Calculated properties

the Pd-Ni compound PdNi3 (C2/m) (spins ferromagnetic) was studied in PBEsol, where its total magnetic moment per atom equals 0.57 μ_B/atom. In the lab, Ni0.75Pd0.25 (alloy, Fm-3m) shows a saturation moment per atom of 0.59 μB.
Within HSE06, Fe5Co6In (Immm) (-0.8% biaxial strain in the (001) plane) is found to have a total magnetic moment per atom of 2.08 μ_B/atom.
Co6Ni2SiGe3 (P3m1) was studied in LDA, where its total magnetic moment per atom equals 0.00 μ_B/atom.
Within PBEsol, the V-Fe-Co compound V2FeCo3 (C2) is found to have a total magnetic moment per atom of 0.55 μ_B/atom.
Within PBEsol, strontium manganese oxide (SrMn3O4) (P4/mmm) (remark: doubtful) is found to have a total magnetic moment per atom of 1.27 μ_B/atom.
Within r²SCAN, the Nb-W-Mo-Co compound NbW2Mo3Co7 (R3m) (-2.4% biaxial strain in the (0001) plane) is found to have a total magnetic moment per atom of 0.75 μ_B/atom.
B2 nickel(II) oxide was studied in PBEsol (remark: not the ground state; doubtful: the cell isn't fully relaxed), where its total magnetic moment per atom equals 0.96 μ_B/atom.
TaW2Co (Fm-3m) was studied in BEEF-vdW (remark: not the ground state), where its total magnetic moment per atom equals 0.42 μ_B/atom.
the Co-Ni compound Co3Ni5 (P4/mmm) was studied in PBEsol, where its total magnetic moment per atom equals 1.02 μ_B/atom.
yttrium cobalt aluminum sulfide (Y3CoAlS7) (P63) was studied in HSE06 (remark: doubtful: the run may have ended in a false, metastable or unconverged electronic or spin state), where its total magnetic moment per atom equals 0.08 μ_B/atom.
Within PBEsol, vacancy-ordered double perovskite potassium hexabromoosmate (-1% uniaxial strain along [111]) is found to have a total magnetic moment per atom of 0.22 μ_B/atom.
SnB2VO6 (R-3) (-1.6% uniaxial strain along [0001]) was studied in OFR2, where its total magnetic moment per atom equals 0.10 μ_B/atom.